First-principles data

r2SCAN+rVV10 gives W<sub>2</sub>MoTe<sub>2</sub>Se<sub>2</sub>S<sub>2</sub> (P3m1) a formation energy of -0.5 eV per atom.
r2SCAN gives Ba<sub>2</sub>PtGa<sub>3</sub> (Fmmm) a formation energy of -0.7 eV per atom.
r2SCAN predicts that KPO<sub>3</sub>NH<sub>3</sub> (P2<sub>1</sub>/c) has a formation energy of -1.5 eV per atom.
r2SCAN predicts that CuAu (I4<sub>1</sub>/amd) has a formation energy of 0.0 eV per atom. Experiment gives CuAu (P4/mmm) a formation enthalpy of -17.99 kJ/mol (320 K, liquid tin solution calorimetry).
r2SCAN predicts that LiNbCoGa (F-43m) has a formation energy of -0.3 eV per atom.
r2SCAN predicts that ZrPdSb<sub>2</sub> (P4/nmm) has a formation energy of -0.6 eV per atom.
r2SCAN gives Li<sub>2</sub>CuO<sub>2</sub> (C2/m) a formation energy of -1.5 eV per atom. In the lab, Li2CuO2 (Immm) shows a formation enthalpy of -780.6 kJ/mol (powder, 298 K, HCl solution calorimetry at room temperature).
r2SCAN+rVV10 predicts that TlAg2InTe4 (I-4) has a formation energy of -0.2 eV per atom.
r2SCAN predicts that Sc<sub>2</sub>Ni<sub>4</sub>Zn<sub>5</sub> (Fmmm) has a formation energy of -0.3 eV per atom.
r2SCAN+rVV10 predicts that C<sub>4</sub>H<sub>2</sub>ClN<sub>3</sub>O<sub>2</sub> (Pna2<sub>1</sub>) has a formation energy of 0.0 eV per atom.
r2SCAN gives RhGe<sub>2</sub> (C2/m) a formation energy of -0.3 eV per atom.
r2SCAN+rVV10 gives Cs3LaBi2Se6 (C2/m) a formation energy of -1.3 eV per atom.
r2SCAN predicts that Ca<sub>3</sub>Ag<sub>2</sub>Al<sub>4</sub> (C2/m) has a formation energy of -0.3 eV per atom.
r2SCAN gives PdAu<sub>3</sub>In<sub>3</sub>Sn<sub>3</sub> (P3m1) a formation energy of -0.3 eV per atom.
r2SCAN predicts that Na<sub>2</sub>InCrSe<sub>4</sub> (P2/m) has a formation energy of -1.0 eV per atom.
r2SCAN+U gives MnHfF<sub>6</sub> (Fm-3m) a formation energy of -3.7 eV per atom.
r2SCAN+rVV10 predicts that Na<sub>3</sub>YU<sub>2</sub>Se<sub>6</sub> (C2/m) has a formation energy of -1.7 eV per atom.
r2SCAN gives Sc<sub>4</sub>MgPdGa<sub>2</sub> (R-3m) a formation energy of -0.6 eV per atom.
r2SCAN predicts that Na4Ce3HoS8 (R-3m) has a formation energy of -2.1 eV per atom.
r2SCAN+rVV10 predicts that Fr<sub>2</sub>Li<sub>2</sub>P<sub>2</sub>Se<sub>6</sub> (C2/m) has a formation energy of -0.9 eV per atom.
r2SCAN predicts that ScZr<sub>4</sub>Zn<sub>5</sub> (P4/mmm) has a formation energy of -0.3 eV per atom.
r2SCAN gives Zr<sub>2</sub>Ni<sub>3</sub>RhSi<sub>4</sub> (P-4m2) a formation energy of -0.9 eV per atom.
r2SCAN+rVV10 gives BaAgAsTe3 (P21/m, No. 11) a formation energy of -0.7 eV per atom.
r2SCAN+rVV10 predicts that FrAsSe<sub>3</sub> (P2<sub>1</sub>) has a formation energy of -0.6 eV per atom.
r2SCAN gives Hf<sub>2</sub>ZrFeCu<sub>2</sub>Al<sub>3</sub> (Amm2) a formation energy of -0.4 eV per atom.
r2SCAN gives CsNa<sub>2</sub>HgF<sub>6</sub> (C2/m) a formation energy of -2.3 eV per atom.
r2SCAN+rVV10 gives C<sub>5</sub>H<sub>5</sub>NO<sub>5</sub>S (P2<sub>1</sub>2<sub>1</sub>2<sub>1</sub>) a formation energy of -0.5 eV per atom.
r2SCAN gives NiPd<sub>4</sub>In<sub>5</sub> (P4/mmm) a formation energy of -0.5 eV per atom.
r2SCAN predicts that BaMg2Ga3 (Cmcm) has a formation energy of -0.3 eV per atom.
r2SCAN predicts that V<sub>2</sub>PtGa (P4/mmm) has a formation energy of -0.5 eV per atom.
r2SCAN gives Ni<sub>5</sub>IrPt<sub>6</sub> (Immm) a formation energy of -0.1 eV per atom.
r2SCAN predicts that Rb3Pm2DyO6 (C2/m) has a formation energy of -2.9 eV per atom.